First-principles data

Ni2Pd (space group #164) | PBE | a-axis lattice constant 2.640 angstrom | lattice constant c 6.258 angstrom
ilmenite-type zinc tin trioxide (space group #148) | PBEsol | a-axis lattice constant 5.315 angstrom | lattice constant c 14.04 angstrom | volumetric mass density 6.731 g/cc | average nearest-neighbor distance ⟨d_NN⟩ 2.033 angstrom | average distance between Sn and its 6 nearest neighbours 2.089 angstrom; vs expt.: a = 5.284, c = 14.091 Å (powder, X-ray diffraction)
MgCdSSe (space group #156) | PBEsol | a-axis lattice constant 4.173 angstrom | lattice constant c 6.737 angstrom | volumetric mass density 4.050 g/cc | average nearest-neighbor distance ⟨d_NN⟩ 2.497 angstrom | shortest nearest-neighbor distance 2.446 angstrom
B2NP (space group #160) | PBEsol | a-axis lattice constant 2.893 angstrom | lattice constant c 14.42 angstrom | volumetric mass density 3.175 g/cc | average nearest-neighbor distance ⟨d_NN⟩ 1.684 angstrom | shortest nearest-neighbor distance 1.574 angstrom
Mg7CaSi4 (space group #215) | PBE | a-axis lattice constant 6.466 angstrom
SnMg2SiO6 (space group #146) | PBEsol | a-axis lattice constant 5.043 angstrom | lattice constant c 13.62 angstrom | volumetric mass density 4.838 g/cc | average nearest-neighbor distance ⟨d_NN⟩ 1.882 angstrom | average distance between Mg and its 3 nearest neighbours 2.036 angstrom
fergusonite yttrium orthoniobate (space group #15), nitrogen on the oxygen site (4-fold site), 6.25% N substitution | PBE | a-axis lattice constant 7.111 angstrom | cell parameter along the b axis 11.14 angstrom | lattice constant c 5.087 angstrom | d_avg (doped site to nearest atom) 1.965 angstrom | volumetric strain based on volume per atom 0.519 %
ordered Mg0.2Zn0.8O (space group #119), aluminum on the zinc site (site 2 of 2), 25% Al substitution | PBEsol | a-axis lattice constant 3.231 angstrom | lattice constant c 22.82 angstrom | average nearest-neighbor distance at the 4-coordinate dopant site 1.848 angstrom | volumetric strain based on volume per atom 0.597 %
GaAl2PSb2 (space group #119) | r2SCAN | a-axis lattice constant 4.194 angstrom | lattice constant c 17.73 angstrom | volumetric mass density 4.240 g/cc | average nearest-neighbor distance ⟨d_NN⟩ 2.535 angstrom | average distance between Al and its 4 nearest neighbours 2.543 angstrom
ordered Ge0.5Si0.5O2 (space group #82) | PBE | a-axis lattice constant 5.048 angstrom | lattice constant c 7.503 angstrom
ordered In1.5Ga0.5O3 (space group #146) | PBEsol | a-axis lattice constant 5.392 angstrom | lattice constant c 14.23 angstrom | volumetric mass density 7.093 g/cc | average nearest-neighbor distance ⟨d_NN⟩ 2.050 angstrom | average distance between In and its 6 nearest neighbours 2.193 angstrom
TiP-type ZrAs (space group P63/mmc), P substituting for As (site 1 of 2), 6.25% P | PBE | a-axis lattice constant 3.827 angstrom | lattice constant c 12.92 angstrom | average nearest-neighbor distance at the 6-coordinate dopant site 2.579 angstrom | volumetric strain based on volume per atom -0.641 %